DFT results

Compound  Symmetry  System  experimental value  Method  Remark  Result
SbGaNAs  Pmm2  -  -  PBE  -  density 5.801 g/cm³; mean distance to the nearest neighbour 2.244 Å; lattice constant a 3.563 Å; lattice constant b 4.359 Å; lattice constant c 5.167 Å; mean distance from the Sb site to its 2 nearest neighbours 2.313 Å
CdZnSSe  R3m  -  Cd0.5Zn0.5S0.5Se0.5 (wurtzite, P63mc): band gap = 2.45 eV (film, 300 K, optical transmission)  optB88-vdW  -  computed smallest direct gap 0.569 eV
BC2P  P222_1  -3.6% uniaxial strain along [100]  -  PBE0@PBE  -  computed band gap 2.2 eV
L21 CuNi2Sn  -  -  -  PBE  -  density of states within about 0.2 eV of the Fermi level 0.566 states/eV per atom; mean Fermi velocity 6.025 10⁵ m/s; elastic constant C11 147.1 GPa; elastic constant C12 149.9 GPa; elastic constant C44 86.53 GPa
CdSn3O4  P4mm  -  -  PBE+D3(BJ)  -  electron effective mass 0.93 m_e
IrCo3GeSi3  R3  -  -  PBEsol  -  bulk modulus 235 GPa
MgCdZn4S6  R3m  +0.5% biaxial strain in the (11-20) plane  -  LDA  -  electron effective mass 0.17 m_e
cubic tripotassium antimonide  -  at 2 GPa  -  LDA  without LO-TO splitting  highest zone-center phonon 137 cm-1